1. Pb6SSe3Te2 (#156): RPBE ΔHf -0.48 eV per atom
2. Al5W2Ta3 (#123): WC ΔHf -0.09 eV per atom
3. sillimanite (Al2SiO5): rSCAN (remark: doubtful: it includes the strain energy of another functional's geometry) ΔHf -3.28 eV per atom [expt.: formation enthalpy = -2587.8 kJ/mol (sillimanite, 298 K)]
4. HfSnSi2O8 (P2): RPBE (remark: doubtful: it includes the strain energy of another functional's geometry) ΔHf -2.24 eV per atom
5. Hg3SeTe2 (#164): GGA-PBEsol ΔHf -0.07 eV per atom
6. MoHfN2 (#129): DFT-LDA (remark: doubtful: it includes the strain energy of another functional's geometry) ΔHf -1.58 eV per atom
7. PtPdSi2 (#26): r²SCAN (remark: doubtful: it includes the strain energy of another functional's geometry) ΔHf -0.60 eV per atom
8. AlGaIn2N4 (#156): SevenNet-l3i5 (machine-learned potential) ΔHf -0.36 eV per atom
9. Co6MoTa (#123): GGA-PBEsol (remark: doubtful: it includes the strain energy of another functional's geometry) ΔHf -0.15 eV per atom
10. Ga2CO (#187): GGA-PBEsol ΔHf -0.40 eV per atom
11. Hf3ZrO8 (P-1): PW91 (remark: doubtful: it includes the strain energy of another functional's geometry) ΔHf -3.59 eV per atom
12. ordered Sn0.375Si0.625 (#25): PET-OMat-S (machine-learned potential) ΔHf 0.15 eV per atom
13. Al3N2P (#156): GGA-PBE ΔHf -0.83 eV per atom
14. In4P2AsSb (#115): GGA-PBE ΔHf -0.19 eV per atom
15. NiTi2Si (#119): PET-OMat-S (machine-learned potential) ΔHf -0.49 eV per atom
16. ZnSnN2 (R3m): GGA-PBE (remark: doubtful: it includes the strain energy of another functional's geometry) ΔHf 0.17 eV per atom
17. cubic TiPbO3 (#221), started as Pmmm: r²SCAN ΔHf -2.56 eV per atom [expt.: TiPbO3 (P4mm): formation enthalpy = -1191 kJ/mol, or -2.468 eV/atom (single crystal, 298 K, Knudsen effusion mass spectrometry with DSC heat capacities)]
18. WZrN2 (#166): GGA-PBE ΔHf -0.79 eV per atom
19. YSc4N5 (I4/m): GGA-PBEsol ΔHf -2.01 eV per atom
20. ScB3N4 (#25): DFT-LDA (remark: doubtful: it includes the strain energy of another functional's geometry) ΔHf -0.96 eV per atom
21. Al2GaP2As (#44): GGA-PBE ΔHf -0.52 eV per atom
22. Al2Ga4SbAs5 (#156): GGA-PBEsol ΔHf -0.29 eV per atom
23. W2Ta3C5 (#166): GGA-PBEsol ΔHf -0.32 eV per atom
24. CoPt3SiGe3 (Pm): DFT-LDA (remark: doubtful: it includes the strain energy of another functional's geometry) ΔHf -0.53 eV per atom
25. HfZrCN (#160): GGA-PBEsol ΔHf -1.53 eV per atom
26. TiAl2MnO6 (#146): GGA-PBEsol ΔHf -2.75 eV per atom
27. Au2Na2TeSe (#99): GGA-PBEsol ΔHf -0.40 eV per atom
28. Mn6DyGe6 (#191): GGA-PBE ΔHf -0.31 eV per atom
29. WTaCN (#25): MACE-MPA-0 (machine-learned potential) ΔHf -0.46 eV per atom
30. Mo3WTe8 (Imm2): rev-vdW-DF2 ΔHf -0.21 eV per atom
31. Al3Ni5 (#65): MACE-MPA-0 (machine-learned potential) ΔHf -0.56 eV per atom
32. BaCsI3 (#221): TPSS ΔHf -1.80 eV per atom